Simulation summary

At the r²SCAN+U+rVV10 level, alpha-VTeO<sub>4</sub> (absolute temperature 600 K) shows a lattice thermal conductivity of 2.9 W/(m K), an isotopically pure lattice thermal conductivity of 3.0 W/(m K), a lattice thermal conductivity in 100 nm grains of 2.4 W/(m K), a lattice thermal diffusivity of 1.0 mm²/s, an isochoric heat capacity of 2.92 MJ/(m³ K) and a heat capacity weighted anharmonic linewidth percent of frequency of 3.2.

According to r²SCAN, Ba3Cu3Sc4O12 (I4/mcm) (at 600 K) has a lattice thermal conductivity of 1.5 W/(m K), an isotopically pure lattice thermal conductivity of 1.5 W/(m K), a lattice thermal conductivity in 100 nm grains of 1.4 W/(m K), a lattice thermal diffusivity of 0.53 mm²/s, an isochoric heat capacity of 2.90 MJ/(m³ K) and a heat capacity weighted anharmonic linewidth percent of frequency of 5.6.

According to r²SCAN, cobalt(II,III) sulfide (Fd-3m) (absolute temperature 600 K) has a lattice thermal conductivity of 16 W/(m K), an isotopically pure lattice thermal conductivity of 16 W/(m K), a lattice thermal conductivity in 100 nm grains of 8.7 W/(m K), a lattice thermal diffusivity of 6.0 mm²/s, an isochoric heat capacity of 2.65 MJ/(m³ K) and a heat capacity weighted anharmonic linewidth percent of frequency of 0.94.

At the r²SCAN level, PZT 25/75 (I4mm) (absolute temperature 300 K) shows a lattice thermal conductivity of 2.1 W/(m K), an isotopically pure lattice thermal conductivity of 2.1 W/(m K), a lattice thermal conductivity in 100 nm grains of 1.9 W/(m K), a lattice thermal diffusivity of 0.83 mm²/s, an isochoric heat capacity of 2.52 MJ/(m³ K) and a heat capacity weighted anharmonic linewidth percent of frequency of 5.6.

At the r²SCAN level, CuGa<sub>2</sub>AsS<sub>2</sub> (I-4m2) (absolute temperature 300 K) shows a lattice thermal conductivity (a) of 11 W/(m K), a lattice thermal conductivity (b) of 11 W/(m K) and a lattice thermal conductivity (c) of 7.5 W/(m K).

According to r²SCAN+U, NiIn<sub>2</sub>SnO<sub>6</sub> (R3) (absolute temperature 300 K) has a lattice thermal conductivity of 11 W/(m K), an isotopically pure lattice thermal conductivity of 11 W/(m K), a lattice thermal conductivity in 100 nm grains of 5.7 W/(m K), a lattice thermal diffusivity of 4.1 mm²/s, an isochoric heat capacity of 2.73 MJ/(m³ K) and a heat capacity weighted anharmonic linewidth percent of frequency of 1.6.

At the r²SCAN+rVV10 level, BaSrMgSe<sub>3</sub> (Pnma) (absolute temperature 600 K) shows a lattice thermal conductivity of 0.91 W/(m K), an isotopically pure lattice thermal conductivity of 0.92 W/(m K), a lattice thermal conductivity in 100 nm grains of 0.81 W/(m K), a lattice thermal diffusivity of 0.64 mm²/s, an isochoric heat capacity of 1.41 MJ/(m³ K) and a heat capacity weighted anharmonic linewidth percent of frequency of 3.4.

At the r²SCAN level, BaSrAl<sub>4</sub>O<sub>8</sub> (Imm2) (absolute temperature 600 K) shows a lattice thermal conductivity (a) of 2.4 W/(m K), a lattice thermal conductivity (b) of 2.3 W/(m K) and a lattice thermal conductivity (c) of 2.2 W/(m K).

According to r²SCAN+U, CaV<sub>4</sub>O<sub>9</sub> (P4/n) (absolute temperature 600 K) has a lattice thermal conductivity (a) of 5.3 W/(m K), a lattice thermal conductivity (b) of 5.3 W/(m K) and a lattice thermal conductivity (c) of 2.3 W/(m K).

According to r²SCAN, Sr2SnO4 (P42/ncm) (at 300 K) has a lattice thermal conductivity of 2.4 W/(m K), an isotopically pure lattice thermal conductivity of 2.4 W/(m K), a lattice thermal conductivity in 100 nm grains of 2.1 W/(m K), a lattice thermal diffusivity of 1.0 mm²/s, an isochoric heat capacity of 2.32 MJ/(m³ K) and a heat capacity weighted anharmonic linewidth percent of frequency of 4.3.

At the r²SCAN level, AgNb3O8 (Ibam) (at 300 K) shows a lattice thermal conductivity of 2.1 W/(m K), an isotopically pure lattice thermal conductivity of 2.1 W/(m K), a lattice thermal conductivity in 100 nm grains of 2.0 W/(m K), a lattice thermal diffusivity of 0.76 mm²/s, an isochoric heat capacity of 2.81 MJ/(m³ K) and a heat capacity weighted anharmonic linewidth percent of frequency of 5.2.

At the r²SCAN level, Nb<sub>2</sub>AlC MAX phase (absolute temperature 600 K) (remark: metallic, and in good metals electrons carry most of the heat; by r2SCAN, their part is 45 W/(m K) at 300 K; the lattice part leaves out scattering by electrons, so may be too high) shows a lattice thermal conductivity (a) of 21 W/(m K), a lattice thermal conductivity (b) of 21 W/(m K) and a lattice thermal conductivity (c) of 12 W/(m K).

According to r²SCAN, BaBi<sub>2</sub>Al<sub>4</sub>O<sub>12</sub> (I4/m) (absolute temperature 300 K) has a lattice thermal conductivity of 5.3 W/(m K), an isotopically pure lattice thermal conductivity of 5.4 W/(m K), a lattice thermal conductivity in 100 nm grains of 3.4 W/(m K), a lattice thermal diffusivity of 2.1 mm²/s, an isochoric heat capacity of 2.50 MJ/(m³ K) and a heat capacity weighted anharmonic linewidth percent of frequency of 1.2.

At the r²SCAN level, gadolinium oxytelluride (I4/mmm) (absolute temperature 600 K) shows a lattice thermal conductivity of 2.5 W/(m K), an isotopically pure lattice thermal conductivity of 2.5 W/(m K), a lattice thermal conductivity in 100 nm grains of 2.2 W/(m K), a lattice thermal diffusivity of 1.2 mm²/s, an isochoric heat capacity of 2.01 MJ/(m³ K) and a heat capacity weighted anharmonic linewidth percent of frequency of 4.7.

According to r²SCAN, CuAl2AsSe2 (I-4m2) (at 600 K) has a lattice thermal conductivity of 3.6 W/(m K), an isotopically pure lattice thermal conductivity of 3.6 W/(m K), a lattice thermal conductivity in 100 nm grains of 2.3 W/(m K), a lattice thermal diffusivity of 2.0 mm²/s, an isochoric heat capacity of 1.83 MJ/(m³ K) and a heat capacity weighted anharmonic linewidth percent of frequency of 3.5.

According to r²SCAN+U, Ba2CaCuMn2F14 (C2/c) (at 300 K) has a lattice thermal conductivity of 1.2 W/(m K), an isotopically pure lattice thermal conductivity of 1.2 W/(m K), a lattice thermal conductivity in 100 nm grains of 1.1 W/(m K), a lattice thermal diffusivity of 0.46 mm²/s, an isochoric heat capacity of 2.61 MJ/(m³ K) and a heat capacity weighted anharmonic linewidth percent of frequency of 4.3.

According to r²SCAN+rVV10, CoCrSe<sub>2</sub> (Pmm2) (absolute temperature 300 K) (remark: metallic, and in good metals electrons carry most of the heat; the lattice part leaves out scattering by electrons, so may be too high) has a lattice thermal conductivity of 9.2 W/(m K), an isotopically pure lattice thermal conductivity of 9.3 W/(m K), a lattice thermal conductivity in 100 nm grains of 5.1 W/(m K), a lattice thermal diffusivity of 4.9 mm²/s, an isochoric heat capacity of 1.87 MJ/(m³ K) and a heat capacity weighted anharmonic linewidth percent of frequency of 1.1.

According to r²SCAN+U, TiTaO<sub>4</sub> (I4<sub>1</sub>md) (absolute temperature 300 K) has a lattice thermal conductivity of 9.8 W/(m K), an isotopically pure lattice thermal conductivity of 9.8 W/(m K), a lattice thermal conductivity in 100 nm grains of 6.0 W/(m K), a lattice thermal diffusivity of 3.6 mm²/s, an isochoric heat capacity of 2.75 MJ/(m³ K) and a heat capacity weighted anharmonic linewidth percent of frequency of 1.9.

According to r²SCAN, Ga(SO<sub>4</sub>)F (P-1) (absolute temperature 600 K) has a lattice thermal conductivity (a) of 2.5 W/(m K), a lattice thermal conductivity (b) of 1.9 W/(m K) and a lattice thermal conductivity (c) of 2.1 W/(m K).

According to r²SCAN, Hf<sub>2</sub>Pd<sub>2</sub>GaSb (I-42d) (absolute temperature 300 K) has a lattice thermal conductivity (a) of 9.9 W/(m K), a lattice thermal conductivity (b) of 9.9 W/(m K) and a lattice thermal conductivity (c) of 9.5 W/(m K).

At the r²SCAN level, Zn<sub>2</sub>InGaO<sub>5</sub> (P6<sub>3</sub>/mmc) (absolute temperature 300 K) shows a lattice thermal conductivity of 23 W/(m K), an isotopically pure lattice thermal conductivity of 24 W/(m K), a lattice thermal conductivity in 100 nm grains of 11 W/(m K), a lattice thermal diffusivity of 8.4 mm²/s, an isochoric heat capacity of 2.77 MJ/(m³ K) and a heat capacity weighted anharmonic linewidth percent of frequency of 1.3.

At the r²SCAN+rVV10 level, CsSmMnSe3 (Cmcm) (at 300 K) shows a lattice thermal conductivity of 1.4 W/(m K), an isotopically pure lattice thermal conductivity of 1.4 W/(m K), a lattice thermal conductivity in 100 nm grains of 1.1 W/(m K), a lattice thermal diffusivity of 1.1 mm²/s, an isochoric heat capacity of 1.29 MJ/(m³ K) and a heat capacity weighted anharmonic linewidth percent of frequency of 1.9.

According to r²SCAN+rVV10, stannic sulfide (R-3m) (absolute temperature 300 K) has a lattice thermal conductivity (a) of 15 W/(m K), a lattice thermal conductivity (b) of 15 W/(m K) and a lattice thermal conductivity (c) of 1.8 W/(m K). Experiment gives SnS2 (P-3m1) a thermal conductivity of 3.45 W/(m K) (nanostructure, 16 nm, in the basal plane, 295 K, microfabricated thermoelectric measurement platform).

At the r²SCAN level, NaTbO<sub>2</sub> (I4<sub>1</sub>/amd) (absolute temperature 300 K) shows a lattice thermal conductivity (a) of 7.0 W/(m K), a lattice thermal conductivity (b) of 7.0 W/(m K) and a lattice thermal conductivity (c) of 5.8 W/(m K).